First-principles data

Zr2SnMoTe8 [No. 10]; SCAN (remark: not the ground state; doubtful: it includes the strain energy of another functional's geometry); E_f -0.5 eV atom⁻¹
BaCaTi2O6 [No. 6]; PBE0+D3(BJ); calculated minimum direct band gap 4.586 eV
TiWO5 [No. 38], ε_biax = +1.5% in the (100) plane, all other strains zero; MACE-MPA-0 (machine-learned potential); E(ε) − E(0) 7.794 meV/atom; half-trace of the in-plane stress tensor (compression negative) 5.893 GPa
CoNiSi2 [No. 25]; PET-OMat-S (machine-learned potential); E_f -0.5 eV atom⁻¹
InAlSb2 [No. 31], under biaxial strain of +1.5% in the (100) plane; LAK; calculated minimum direct band gap 0.904 eV
CuSbF4 [No. 65]; SevenNet-l3i5 (machine-learned potential); E_f -1.8 eV atom⁻¹
AlSb [F-43m]; PBE; volume per atom 31 Å³ per atom [lab value: volume 28.86 Å³/atom (diffraction)]
Li2MgPb [P63/mmc]; MACE-MPA-0 (machine-learned potential); GH 18.29 GPa; VRH Young's modulus 45.28 GPa; C11 64.79 GPa; C12 26.74 GPa; C13 5.16 GPa; C33 59.46 GPa
Pb2Ti2P3Cl3 [No. 187]; PBE; a-axis length 6.363 Å; lattice constant c 6.075 Å; theoretical density 5.530 g/cm^3; mean nearest-neighbour distance 2.642 Å; minimum distance from Pb to its nearest neighbors 3.182 Å; distance from lead to the furthest atom in its first coordination sphere 3.900 Å
YAu2Cd [No. 225], same cell size and shape as YAu2In; AM05 (remark: without LO-TO splitting); maximum zone-center phonon frequency (no LO-TO splitting) 161 cm^-1
InGaN2 [R3m], -1.2% biaxial strain in the (0001) plane; PBE; strain perpendicular to the (0001) plane 0.620 %
β-cristobalite SiO2 [I-42d], +1.5% biaxial strain in the (001) plane; SevenNet-0+D3(BJ) (machine-learned potential); E(ε) − E(0) 0.717 meV/atom; half-trace of the in-plane stress tensor (compression negative) 0.532 GPa
BaZnCO3F2 [No. 176], under biaxial strain of -3% in the (10-10) plane; PET-OMat-S (machine-learned potential); volume per atom 13 Å³ per atom [lab value: unstrained BaZnCO3F2 (P63/m): volume 12.56 Å³/atom (diffraction)]
akimotoite (MgSiO3) [R-3]; GW (G0W0@PBEsol); calculated bandgap 8.3 eV [lab value: MgSiO3 (enstatite, Pbca): band gap 8.8 eV (300 K, normal-incidence specular reflectance)]
lithium aluminum disulfide [No. 160]; PET-OMat-S (machine-learned potential); E_f -1.2 eV atom⁻¹
molybdenum monocarbide [No. 216]; r2SCAN; density of electronic states g(E) within roughly 0.2 eV on either side of the Fermi level 0.574 states/eV per atom; mean Fermi speed 4.122 10⁵ m/s
CsAuAgCl3 [Ama2], +1.2% biaxial strain in the (001) plane; BLYP; electron band mass 0.88 mₑ
Ru4CoNiAl6 [No. 65], ε_biax = +2% in the (001) plane, all other strains zero; PBEsol; mean nearest-neighbour distance 2.553 Å; minimum distance from Ni to its nearest neighbors 2.587 Å; distance from nickel to the furthest atom in its first coordination sphere 2.993 Å
LaIr3 [No. 166]; PBEsol; a-axis length 5.347 Å; lattice constant c 26.39 Å; theoretical density 16.37 g/cm^3; mean nearest-neighbour distance 2.737 Å [lab value: a = 5.32, c = 26.34 Å (rhombohedral PuNi3 type, hexagonal setting, diffraction)]
Sr2PdTeO6 [No. 87]; PBEsol; E_f -1.8 eV atom⁻¹
ilmenite-type manganese metagermanate; PBEsol; electron band mass 0.31 mₑ
epsilon-iron monosilicide [No. 198], uniaxial strain ε = +1.6% along [111]; PBE; volume per atom 11 Å³ per atom
Zr2CoCu [No. 6], uniaxial strain ε = +1.5% along [001]; PBEsol (remark: doubtful); distance from cobalt to the furthest atom in its first coordination sphere 2.764 Å
HgLi3 [No. 139]; vdW-DF-cx; E_f -0.3 eV atom⁻¹